IrCuB in #43, neutral copper-site vacancy, 24 atoms per supercell
functional: DFT-HSE06
density of electronic states g(E) within roughly 0.4 eV on either side of the Fermi level: 0.171 states/eV per atom

Pt₂Te₃ in #166, sulfur on the tellurium site (site 1 of 3), 16.7% S substitution
functional: DFT-PBEsol
remark: doubtful: it relaxed to a cell whose proportions differ from the given one's by over 8%
density of electronic states g(E) within roughly 0.4 eV on either side of the Fermi level: 0.354 states/eV per atom

TaNi₆Ga in #123
functional: DFT-PBEsol
density of electronic states g(E) within roughly 0.4 eV on either side of the Fermi level: 0.434 states/eV per atom

Sc₂Co₃Ga in #166, neutral interstitial oxygen atom, 24 atoms per supercell
functional: DFT-HSE06
density of electronic states g(E) within roughly 0.4 eV on either side of the Fermi level: 0.363 states/eV per atom
degree of spin polarisation around E_F: 5.91 %
cell spin magnetic moment: 15.27 μB
maximum site-projected spin moment: 1.872 μB

Mg₉In₄ in #87, calcium on the magnesium site (site 3 of 3), 1 of 27 replaced
functional: optB88-vdW
density of electronic states g(E) within roughly 0.4 eV on either side of the Fermi level: 0.399 states/eV per atom

trigonal barium disilicide, sodium on the barium site, 11.1% Na substitution
functional: AM05
density of electronic states g(E) within roughly 0.4 eV on either side of the Fermi level: 0.316 states/eV per atom

Ni₅Sb₂ in #2
functional: rev-vdW-DF2
density of electronic states g(E) within roughly 0.4 eV on either side of the Fermi level: 0.757 states/eV per atom

tetragonal diiron boride
functional: DFT-PBEsol
density of electronic states g(E) within roughly 0.4 eV on either side of the Fermi level: 0.873 states/eV per atom
degree of spin polarisation around E_F: -4.70 %
maximum site-projected spin moment: 1.697 μB
measured: ordered moment = 1.9 μB (tetragonal CuAl2-type, for Fe)

PtPd3In4 in R3, Co substituting for Pd, 1 in 12
functional: r²SCAN+rVV10
remark: doubtful
density of electronic states g(E) within roughly 0.4 eV on either side of the Fermi level: 0.250 states/eV per atom

MgV₂O₄ in #141
functional: v2-sregTM
density of electronic states g(E) within roughly 0.4 eV on either side of the Fermi level: 0.443 states/eV per atom
maximum site-projected spin moment: 1.657 μB
measured: ordered moment = 0.7 μB (for V, neutron diffraction)

BaNb7O9 in P4/mmm
functional: r²SCAN+SOC
density of electronic states g(E) within roughly 0.4 eV on either side of the Fermi level: 0.238 states/eV per atom

NpOSe in #129
functional: DFT-r2SCAN
remark: doubtful
density of electronic states g(E) within roughly 0.4 eV on either side of the Fermi level: 0.777 states/eV per atom
degree of spin polarisation around E_F: 96.31 %

Zr₂PdAu₃ in #99, neutral zirconium-on-gold antisite (next to 5 Au and 5 Zr), 24 atoms per supercell
functional: WC
density of electronic states g(E) within roughly 0.4 eV on either side of the Fermi level: 0.680 states/eV per atom

CrMnFeGa in #216, copper on the manganese site, 1 of 8 replaced
functional: DFT-r2SCAN
density of electronic states g(E) within roughly 0.4 eV on either side of the Fermi level: 0.754 states/eV per atom

Sr₂CaAg₂Al₇ in #12, zinc on the aluminum site (6-fold site), 1 of 21 replaced
functional: DFT-r2SCAN
density of electronic states g(E) within roughly 0.4 eV on either side of the Fermi level: 0.384 states/eV per atom

LaYRu₂Si₂ in #99, strontium on the lanthanum site, 25% Sr substitution
functional: DFT-r2SCAN
density of electronic states g(E) within roughly 0.4 eV on either side of the Fermi level: 0.591 states/eV per atom

MnFeSi2 in Fm-3m, Re substituting for Mn, 1 in 8
functional: r²SCAN+rVV10
density of electronic states g(E) within roughly 0.4 eV on either side of the Fermi level: 0.686 states/eV per atom

SrZn11 in I41/amd, Ga substituting for Zn (site 3 of 3), 1 in 22
functional: DFT-HSE06
density of electronic states g(E) within roughly 0.4 eV on either side of the Fermi level: 0.189 states/eV per atom

CaRh2GaSi in P4/nmm
functional: r²SCAN+SOC
density of electronic states g(E) within roughly 0.4 eV on either side of the Fermi level: 0.360 states/eV per atom

Ru₂NiCu in #123, neutral ruthenium-on-copper antisite, 36 atoms per supercell
functional: DFT-HSE06
density of electronic states g(E) within roughly 0.4 eV on either side of the Fermi level: 0.818 states/eV per atom

Ba₂VSe₄ in #11
functional: vdW-DF2
density of electronic states g(E) within roughly 0.4 eV on either side of the Fermi level: 0.393 states/eV per atom
degree of spin polarisation around E_F: 95.27 %
maximum site-projected spin moment: 0.952 μB

GaAlNAs in #31, zinc on the aluminum site, 1 of 8 replaced
functional: DFT-r2SCAN
density of electronic states g(E) within roughly 0.4 eV on either side of the Fermi level: 0.056 states/eV per atom

TiCo₂Al₃ in #123, zinc on the aluminum site (8-fold site), 1 of 12 replaced
functional: DFT-r2SCAN
density of electronic states g(E) within roughly 0.4 eV on either side of the Fermi level: 0.549 states/eV per atom

Sn₃Ge₂Si₇ in #8, carbon on the germanium site (next to 4 Si), 1 of 6 replaced
functional: DFT-r2SCAN
density of electronic states g(E) within roughly 0.4 eV on either side of the Fermi level: 0.116 states/eV per atom